Compound	Symmetry	System	Method	Remark	Result	experimental value
Al4CuRh	R-3m	-	PET-MAD-S 1.6 (machine-learned potential)	-	shear modulus (Hill average) 42.94 GPa; Young's modulus (Hill average) 113.4 GPa; elastic constant C11 152.8 GPa; elastic constant C12 84.94 GPa; elastic constant C13 71.64 GPa; elastic constant C33 187.3 GPa	-
Cd3CaO4	Pm-3m	-	r2SCAN+SOC	-	volume 13 Å³ per atom	-
RuVP	F-43m	-	DFT (PBEsol)	-	bulk modulus 220 GPa	-
Sn2Mn	I4/mcm	-	MS2	-	density of states within about 0.4 eV of the Fermi level 0.617 states/eV per atom; spin polarisation near the Fermi level -16.35 %; largest spin moment on one atom 2.881 μB	ordered moment = 2.33 μB (for Mn)
NbSc2LiO6	R3	+4.5% biaxial (0001) strain at constant perpendicular cell length	PBEsol0+SOC	without LO-TO splitting	top optical phonon 721 cm⁻¹	-
CuAu	P2_13	-	DFT-LDA	-	density of states within about 0.2 eV of the Fermi level 0.355 states/eV per atom	-
Cu2GeTe3	Imm2	-2% biaxial strain in the (010) plane	PET-MAD-S 1.6 (machine-learned potential)	-	energy relative to the unstrained cell 6.609 meV/atom; mean in-plane stress, positive in tension -1.994 GPa	-
PbSiO4	P-42_1m	-	DFT (r2SCAN)	-	volume 11 Å³ per atom	-
CH2N4	P1	-	r2SCAN+D3(BJ)	without LO-TO splitting	top optical phonon 3286 cm⁻¹	-
BaTa2O6	Pbam	-	DFT (PBEsol)	-	elastic Debye temperature 399.6 K	-
In4AuPd	P4/mmm	-	DFT (r2SCAN)	-	density of states within about 0.2 eV of the Fermi level 0.321 states/eV per atom	-
RhCsTe2	R-3m	-	DFT (PBEsol)	-	volume 30 Å³ per atom	-
MgTiRhGa	F-43m	-	hybrid DFT (HSE06)	-	calculated smallest direct gap 1.834 eV	-
ordered InP0.6As0.2Sb0.2	Cm	-	DFT (r2SCAN)	-	shortest distance from In to its first shell of neighbours 2.561 Å; longest distance from In to its first shell of neighbours 2.806 Å	-
Pt2Al	Cmc21	on the lattice of Ni2Al	r2SCAN+rVV10	-	density of states within about 0.2 eV of the Fermi level 0.368 states/eV per atom	-
AlSnSe	P4/nmm	-	hybrid DFT (HSE06)	-	density of states within about 0.2 eV of the Fermi level 0.291 states/eV per atom	-